{"compound": "IGZO", "space_group": "#160", "system": "+3% uniaxial strain along [0001]", "experiment": "InGaZnO4 (amorphous): density 5.9 g/cm³ (film, X-ray reflectivity)", "method": "PBEsol", "a-axis lattice constant [angstrom]": 3.288, "c lattice constant [angstrom]": 26.57, "theoretical density [g cm⁻³]": 6.285, "mean nearest-neighbour distance [angstrom]": 1.998, "shortest center-to-vertex distance in the In coordination polyhedron [angstrom]": 2.198, "longest center-to-vertex distance in the In coordination polyhedron [angstrom]": 2.199}
{"compound": "rock-salt ScS", "space_group": "Fm-3m", "experiment": "a = 5.166 Å (diffraction), density 3.66 g/cm³ (NaCl type, 298 K)", "method": "PBEsol", "a-axis lattice constant [angstrom]": 5.146, "theoretical density [g cm⁻³]": 3.755, "mean nearest-neighbour distance [angstrom]": 2.573}
{"compound": "TaVO₅", "space_group": "#10", "method": "r2SCAN", "a-axis lattice constant [angstrom]": 3.824, "cell parameter along the b axis [angstrom]": 3.683, "c lattice constant [angstrom]": 12.60, "theoretical density [g cm⁻³]": 5.870, "mean nearest-neighbour distance [angstrom]": 1.832, "β (conventional cell) [degrees]": 95.97}
{"compound": "SnSi₆C₇", "space_group": "#160", "method": "PBEsol", "a-axis lattice constant [angstrom]": 3.148, "c lattice constant [angstrom]": 54.31, "theoretical density [g cm⁻³]": 3.968, "mean nearest-neighbour distance [angstrom]": 1.897, "shortest center-to-vertex distance in the C coordination polyhedron [angstrom]": 1.843, "longest center-to-vertex distance in the C coordination polyhedron [angstrom]": 2.043}
{"compound": "Nb2NAsO", "space_group": "P2/m", "method": "PBEsol", "a-axis lattice constant [angstrom]": 5.318, "cell parameter along the b axis [angstrom]": 2.866, "c lattice constant [angstrom]": 6.427, "theoretical density [g cm⁻³]": 5.358, "mean nearest-neighbour distance [angstrom]": 2.182, "β (conventional cell) [degrees]": 113.1}
{"compound": "Pt₂Pd₂GeSi₃", "space_group": "#6", "method": "LDA", "a-axis lattice constant [angstrom]": 5.566, "cell parameter along the b axis [angstrom]": 3.559, "c lattice constant [angstrom]": 5.967, "theoretical density [g cm⁻³]": 10.68, "mean nearest-neighbour distance [angstrom]": 2.417, "β (conventional cell) [degrees]": 90.22}
{"compound": "Cs₂PbZnBr₆", "space_group": "#25", "system": "at 3 GPa", "method": "LDA", "a-axis lattice constant [angstrom]": 5.440, "cell parameter along the b axis [angstrom]": 9.841, "c lattice constant [angstrom]": 5.688, "theoretical density [g cm⁻³]": 5.551, "mean nearest-neighbour distance [angstrom]": 2.751, "shortest center-to-vertex distance in the Cs coordination polyhedron [angstrom]": 3.577}
{"compound": "NaLiCr₃O₇", "space_group": "#6", "method": "PBE+U", "a-axis lattice constant [angstrom]": 8.343, "cell parameter along the b axis [angstrom]": 3.870, "c lattice constant [angstrom]": 8.991, "β (conventional cell) [degrees]": 102.1}
{"compound": "MnNbAs2", "space_group": "P-3m1", "system": "+1% biaxial strain in the (0001) plane", "method": "PBEsol", "a-axis lattice constant [angstrom]": 3.447, "c lattice constant [angstrom]": 6.199, "theoretical density [g cm⁻³]": 7.749, "mean nearest-neighbour distance [angstrom]": 2.478, "shortest center-to-vertex distance in the Mn coordination polyhedron [angstrom]": 2.431, "longest center-to-vertex distance in the Mn coordination polyhedron [angstrom]": 2.431}
{"compound": "MgAg₂", "space_group": "#71", "system": "-0.75% uniaxial strain along [001]", "method": "LDA", "a-axis lattice constant [angstrom]": 3.024, "cell parameter along the b axis [angstrom]": 3.801, "c lattice constant [angstrom]": 8.649, "theoretical density [g cm⁻³]": 8.019, "mean nearest-neighbour distance [angstrom]": 2.822, "shortest center-to-vertex distance in the Mg coordination polyhedron [angstrom]": 2.822}
{"compound": "dolomite-type MgCdC₂O₆", "space_group": "#148", "system": "-1% biaxial strain in the (0001) plane", "experiment": "unstrained MgCdC2O6 (R-3): a = 4.782, c = 15.697 Å (powder XRD)", "method": "PBE", "a-axis lattice constant [angstrom]": 4.797, "c lattice constant [angstrom]": 16.03, "theoretical density [g cm⁻³]": 4.003, "mean nearest-neighbour distance [angstrom]": 1.482, "shortest center-to-vertex distance in the C coordination polyhedron [angstrom]": 1.297, "longest center-to-vertex distance in the C coordination polyhedron [angstrom]": 1.297}
{"compound": "CaPbSn2O6", "space_group": "P4/mmm", "method": "r2SCAN", "a-axis lattice constant [angstrom]": 4.051, "c lattice constant [angstrom]": 8.106, "theoretical density [g cm⁻³]": 7.249, "mean nearest-neighbour distance [angstrom]": 2.185}
{"compound": "tetrataenite (NiFe)", "system": "-1% biaxial strain in the (001) plane", "experiment": "unstrained NiFe (tetrataenite, P4/mmm): density 8.275 g/cm³ (calculated from cell); unstrained NiFe (tetrataenite, tetraauricupride type, P4/mmm): a = 2.533, c = 3.582 Å (primitive tetragonal cell, Z=1)", "method": "PBE", "a-axis lattice constant [angstrom]": 2.492, "c lattice constant [angstrom]": 3.620, "theoretical density [g cm⁻³]": 8.458, "mean nearest-neighbour distance [angstrom]": 2.492, "shortest center-to-vertex distance in the Ni coordination polyhedron [angstrom]": 2.492, "longest center-to-vertex distance in the Ni coordination polyhedron [angstrom]": 2.526}
{"compound": "ScTaO4", "space_group": "Cmmm", "method": "r2SCAN", "a-axis lattice constant [angstrom]": 6.675, "cell parameter along the b axis [angstrom]": 6.870, "c lattice constant [angstrom]": 3.127, "theoretical density [g cm⁻³]": 6.714, "mean nearest-neighbour distance [angstrom]": 2.000}
{"compound": "TiVGe₂Si₂", "space_group": "#5", "method": "r2SCAN", "a-axis lattice constant [angstrom]": 4.783, "cell parameter along the b axis [angstrom]": 8.318, "c lattice constant [angstrom]": 4.891, "theoretical density [g cm⁻³]": 5.864, "mean nearest-neighbour distance [angstrom]": 2.535, "β (conventional cell) [degrees]": 119.1}
{"compound": "Ba₃CrO₄F", "space_group": "#140", "method": "PBE+U", "a-axis lattice constant [angstrom]": 7.228, "c lattice constant [angstrom]": 12.23}